DFT results

P substituting for O (site 1 of 3) in a sheet of AsO2 (1 in 16) was studied in LDA (remark: doubtful), where its ionisation energy equals 7.32 eV.

Within r2SCAN, a KF(110) slab (No. 221) (t_film = 9.0 Å) is found to have an ionisation energy of 5.77 eV. Experimentally, KF (Fm-3m) has an ionisation energy of 10.44 eV (photoelectric threshold).

Within HSE06, an In2AlP3(010) slab (No. 8) (t_film = 12.2 Å) is found to have an ionisation energy of 5.81 eV.

Within r2SCAN-L, a two-dimensional structure of InRhF6 (No. 12) (thickness 1 layer) is found to have an ionisation energy of 7.23 eV.

Within MVS, a K2CdSnS4(100) slab (No. 121) (t_film = 15.4 Å) is found to have an ionisation energy of 6.59 eV.

Within LAK, the (001) surface of Al2MoO6 (P42/mnm) (17.1 Å film) is found to have an ionisation energy of 5.51 eV.

a CsPSSe2(110) slab (No. 71) (t_film = 22.7 Å) was studied in HSE06, where its ionisation energy equals 5.47 eV.

a distorted perovskite CaHfS3(100) slab (t_film = 10.4 Å) was studied in r2SCAN, where its ionisation energy equals 6.33 eV.

Within LDA, a MgPb2S2Se(11-20) slab (No. 156) (t_film = 10.1 Å) is found to have an ionisation energy of 4.88 eV.

a Ba2SrSeO6(110) slab (No. 225) (t_film = 5.9 Å) was studied in r2SCAN, where its ionisation energy equals 4.37 eV.

Within r2SCAN, an AuGaS2(11-20) slab (No. 166) (t_film = 7.2 Å) is found to have an ionisation energy of 6.25 eV.

Within LDA, a BeGeN2(010) slab (No. 33) (t_film = 14.8 Å) is found to have an ionisation energy of 6.24 eV.

The (11-20) surface of MgYAlGe2 (P3m1) (8.5 Å film) was studied in LDA, where its ionisation energy equals 3.97 eV.

Within HSE06, the (001) surface of CdHfF6 (Fm-3m) (12.6 Å film) is found to have an ionisation energy of 11.13 eV.

Within r2SCAN+D3(BJ)-ATM, a two-dimensional structure of Ac2SiBr2 (No. 164) (2-layer-thick film) is found to have an ionisation energy of 4.74 eV.

Within PBEsol, a Zn3SSeTe(100) slab (No. 44) (t_film = 8.1 Å) is found to have an ionisation energy of 5.30 eV.

Within vdW-DF-cx, the (010) surface of BaWN3 (C2/m) (7.7 Å film) is found to have an ionisation energy of 2.61 eV.

a MgIn2Se4(101) slab (No. 121) (t_film = 20.7 Å) was studied in HSE06, where its ionisation energy equals 6.53 eV.

The (001) surface of GeSi5 (P2/c) (12.3 Å film, hydrogen-capped) was studied in mTASK (remark: doubtful: the cells may differ in a second way, such as a distortion that only some of them made, so their differences needn't come from the stated change), where its ionisation energy equals 5.16 eV.

a beta-Sr2GeN2(110) slab (t_film = 9.7 Å) was studied in r2SCAN, where its ionisation energy equals 2.70 eV.

Within mBEEF, the (11-20) surface of In2Ga2P3As (P3m1) (10.1 Å film) is found to have an ionisation energy of 5.51 eV.

Within HSE12, an AgHg2BSe4(100) slab (No. 82) (t_film = 11.5 Å) is found to have an ionisation energy of 6.15 eV.

The (110) surface of La2YCu3O6 (C2/m) (3.6 Å film) was studied in HSE06, where its ionisation energy equals 5.00 eV.

Within BEEF-vdW, an InPO4(100) slab (No. 82) (t_film = 5.2 Å) is found to have an ionisation energy of 8.42 eV.

Within r2SCAN, a CuGeAsSe(11-20) slab (No. 160) (t_film = 3.9 Å) is found to have an ionisation energy of 5.33 eV.

Within HSE06+D3, a two-dimensional structure of H3OBr (No. 160) (thickness 1 layer) (remark: doubtful) is found to have an ionisation energy of 8.55 eV.

Within HSE12s, a PbCd2SeTe2(010) slab (No. 8) (t_film = 6.8 Å) is found to have an ionisation energy of 5.38 eV.

Se substituting for S (site 3 of 5) in a sheet of Hf3Ti2S10 (1 in 20) was studied in N12, where its ionisation energy equals 6.04 eV.

The (110) surface of Ag2BiSbSe4 (Imma) (8.6 Å film) was studied in HSE06, where its ionisation energy equals 4.74 eV.

a CdHgZn3Te5(010) slab (No. 8) (t_film = 8.8 Å) was studied in HSE06, where its ionisation energy equals 5.67 eV.

a Lu2TlF7(100) slab (No. 65) (t_film = 13.7 Å) was studied in r2SCAN, where its ionisation energy equals 8.10 eV.

Within r2SCAN+D3(BJ)-ATM, a SrSnO3(11-20) slab (No. 167) (t_film = 5.8 Å) is found to have an ionisation energy of 5.81 eV. In experiments on SrSnO3 (Pnma), the ionisation energy is 8.024 eV (film, 11 nm, in situ UPS).